DFT results

With r²SCAN, we obtain for Ru4Si3 in Pnma, no. 62 a formation enthalpy of -0.56 eV per atom.
Calculations on InS in P-3m1 with r2SCAN+rVV10 yield a computed E_g of 1.09 eV. As measured, InS (orthorhombic, Pnnm) has a band gap of 2.11 eV (single crystal, 10 K, optical absorption).
With GGA-PBEsol, we obtain for the (100) facet of ScGeO in P4/nmm, no. 129 a surface energy of 1.10 J/m2.
With HSEsol, we obtain for ZnTa2O6 in R3, no. 146 a mean atomic volume of 11.9 A^3/atom. Measurements on ZnTa2O6 (Pbcn) find a volume of 11.32 Å³/atom (diffraction).